Benchmark for L12 TmIn3

Band gap
- calculated, PBEsol: 0.00 eV
- calculated, rMS-RPBEl: 0.00 eV
- calculated, SCAN+rVV10: 0.00 eV
- calculated, PBEsol+SOC: 0.00 eV
- calculated, PBEsol+U: 0.00 eV
- calculated, r2SCAN: 0.00 eV
- calculated, LDA: 0.00 eV
- calculated, HISS: 0.00 eV
- calculated, HSE06: 0.00 eV
- calculated, LDA+U+SOC: 0.00 eV
- calculated, MS0: 0.00 eV
- measured: 0 eV (metallic, no gap)

Volume
- calculated, PET-OMat (a learned potential that was trained on PBE), at its own relaxed structure and not DFT's: 24.82 Å³/atom
- calculated, r2SCAN: 23.94 Å³/atom
- calculated, HSE06+D3: 22.7 Å³/atom
- calculated, PBEsol: 23.28 Å³/atom
- calculated, MS2: 23.36 Å³/atom
- calculated, revTPSS: 23.1 Å³/atom
- calculated, HSE06: 24.21 Å³/atom
- calculated, PBE0: 24.09 Å³/atom
- calculated, PBE: 24.71 Å³/atom
- calculated, LDA: 22.37 Å³/atom
- calculated, BLYP: 26.6 Å³/atom
- calculated, PBEsol+U: 24.09 Å³/atom
- calculated, SCAN+rVV10: 23.67 Å³/atom
- calculated, PET-OMat-S (machine-learned potential): 24.84 Å³/atom
- measured: 23.72 Å³/atom (diffraction)
- measured: 22.10 Å³/atom (diffraction)
- measured: 23.53 Å³/atom (diffraction)

Lattice constant a
- calculated, HSE06: 4.592 Å
- calculated, LDA: 4.473 Å
- calculated, rVV10: 4.652 Å
- calculated, HSEsol: 4.533 Å
- calculated, r²SCAN+D3: 4.544 Å
- calculated, BEEF-vdW: 4.65 Å
- calculated, r²SCAN+rVV10: 4.546 Å
- calculated, revPBE: 4.666 Å
- calculated, AM05: 4.533 Å
- calculated, PBE0: 4.584 Å
- calculated, r2SCAN: 4.574 Å
- calculated, PBE: 4.623 Å
- calculated, PBEsol: 4.554 Å
- calculated, vdW-DF-cx: 4.544 Å
- measured: 4.455 Å (diffraction)